Simulation summary

compound	symmetry	case	measured	theory	remark	average volume per atom [Å³ per atom]
C12H8AgN5O3	C2	at 4 GPa	C12H8AgN5O3 (C2) at ambient pressure: volume 11.46 Å³/atom (293 K, diffraction)	MACE-MPA-0+D3(BJ) (machine-learned potential)	doubtful: it relaxed to a cell whose proportions differ from the given one's by over 8%	9.9
Lu8Fe2InGa5	I4/mmm	-	-	r2SCAN+rVV10	-	20.0
In2CaGe	Fm-3m	-	-	HSEsol	-	24.9
RbAgC2	P42/mmc	-	-	DFT-r2SCAN	-	26.9
CoAuAgIn	I-4m2	at 6 gigapascals	-	r2SCAN+rVV10	doubtful	16.0
Ni7Ag2	P-62m	-	-	DFT-r2SCAN	-	12.3
Mn3Co4Ge	Fmmm	-	-	DFT-PBEsol	doubtful: it relaxed to a cell whose proportions differ from the given one's by over 8%	11.2
SrO	P63/mmc	+2% biaxial strain in the (11-20) plane	unstrained SrO (Fm-3m): volume 14.99 Å³/atom (diffraction)	DFT-r2SCAN	-	17.5
Al2PAs	Pmn21	-1.2% uniaxial strain along [010]	-	DFT-PBEsol	-	21.5
Ca4ZnPb2	R-3m	-	-	N12	-	30.9
TlNiInF6	P312	-	-	SCAN+rVV10	-	16.8
Mo2RuNiSi2	Ima2	-	-	DFT-PBEsol	-	15.0
Pt3Cu2	R-3m	at 5 gigapascals	-	PET-OMAD-S (machine-learned potential)	-	13.4
ZrPd8	I4/mmm	-	-	DFT-r2SCAN	-	15.5
ZnCu7	Fm-3m	-	-	AM05	-	11.4
MnRh5Co2	I4/mmm	-	-	MACE-MPA-0 (machine-learned potential)	-	13.5
MgZn5Se2Te4	P3m1	(0001) in-plane biaxial strain of +2.4%	-	DFT-HSE06	-	28.7
gamma′-TiCo3	-	(110) in-plane biaxial strain of +1.5%	unstrained TiCo3 (Pm-3m): volume 11.38 Å³/atom (diffraction)	PET-OMat-S (machine-learned potential)	-	11.6
C22H14	P-1	at 1 GPa	C22H14 (P-1) at ambient pressure: volume 9.68 Å³/atom (293 K, diffraction)	HSE06+D3	-	8.7
Ga2GeN	P63/mmc	-	-	PET-OMat-S (machine-learned potential)	-	14.7
BaCaRuBO6	F-43m	-	-	rVV10	not the ground state	11.0
Na2BaSrB2O6	Cm	-	-	DFT-PBEsol	-	12.7
Cs2KSnOF5	I4mm	-	-	DFT-HSE06	-	20.2
ordered Zr0.5Ti2.5C2	P3m1	-	-	PET-OMAD-S (machine-learned potential)	-	12.6